Computed values

B2 AgMg, +1.5% biaxial strain in the (001) plane; PBEsol; calculated band gap: 0.00 eV [measured: unstrained AgMg (Pm-3m): band gap = 0 eV (metallic, no gap)]
MoNTi (P3m1); RPBE; E$_{form}$: -0.73 eV atom⁻¹
cubic zirconium(IV) carbide; PBEsol; unit cell dimension a: 4.669 angstrom; crystal density: 6.737 g/cm³; ⟨d$_{NN}$⟩: 2.334 angstrom; mean bond length at the Zr site for 6-fold coordination: 2.334 angstrom [measured: a = 4.698 Å (B1 (NaCl), MC_x), density = 6.66 g/cm³ (face-centred cubic, ceramic)]
C$_2$TaTi (P4/mmm); LDA; density of states within about 0.2 eV of the Fermi energy: 0.289 states/eV per atom; mean Fermi velocity ⟨v$_F$⟩: 7.048 10⁵ m/s
zinc-blende ZnS; PBE+SOC; mean atomic volume: 20.6 Å^3/atom [measured: volume = 19.09 Å³/atom (diffraction)]
c-boron nitride, +2.4% uniaxial strain along [110]; PBEsol; crystal density: 3.456 g/cm³; ⟨d$_{NN}$⟩: 1.559 angstrom; shortest bond length from B to its first coordination sphere: 1.559 angstrom; d$_{max}$ from B to its first coordination shell: 1.582 angstrom; average transverse strain: -0.269 % [measured: unstrained BN (cubic (β), F-43m): density = 3480 kg/m³]
zinc telluride (F$\bar{4}$3m); HSE06; calculated band gap: 2.28 eV [measured: band gap = 2.26 eV (298 K)]
alpha-lithium metagallate (R$\bar{3}$m); PBEsol; crystal density: 5.109 g/cm³; ⟨d$_{NN}$⟩: 2.036 angstrom; unit cell dimension a: 2.914 angstrom; unit cell dimension c: 14.41 angstrom; avg. NN distance at the Ga site (6 neighbors): 2.003 angstrom [measured: a = 2.911, c = 14.47 Å (α, trigonal); LiGaO2 (orthorhombic, Pna21): density = 4.17 g/cm³ (single crystal)]
NaCl-type barium monoselenide, at 1.5 GPa; HSE06@PBE; calculated minimum direct energy gap: 2.852 eV [measured: BaSe (NaCl type, Fm-3m) at ambient pressure: smallest direct gap = 3.66 eV (single crystal, 2 K, direct gap at X point)]
Nb$_2$TaW (Fm$\bar{3}$m), on the lattice of TaWMo2; r2SCAN; ρ(300 K): 7.9 μΩ·cm
ordered CdS$_{0.5}$Se$_{0.5}$ (P$\bar{4}$m2); PET-OMat-S (machine-learned potential); average κ$_L$ at room temperature: 11.45 W/(m·K); κ$_{lat}$ ⊥ c at room temperature: 11.63 W/(m·K); κ$_L$,c(300 K): 11.08 W/(m·K); orientation-averaged phonon thermal conductivity at room temperature for isotopically pure material: 11.81 W/(m·K)
BaCu$_2$Se$_2$ (I4/mmm); r2SCAN+SOC; calculated band gap: 0.63 eV [measured: BaCu2Se2 (Pnma): band gap = 1.63 eV (diffuse reflectance)]
AlGaN$_3$Sc (P3m1); LDA; mean atomic volume: 9.4 Å^3/atom
As$_4$Mg$_3$Na$_4$Zn (I$\bar{4}$2m); LDA (remark: doubtful); hole effective mass (harmonic mean over directions): 0.220 m₀
BLuSe$_3$ (R$\bar{3}$c); WC; calculated band gap: 1.59 eV
quicksilver (P6/mmm); AM05; density of states within about 0.2 eV of the Fermi energy: 0.181 states/eV per atom; mean Fermi velocity ⟨v$_F$⟩: 11.75 10⁵ m/s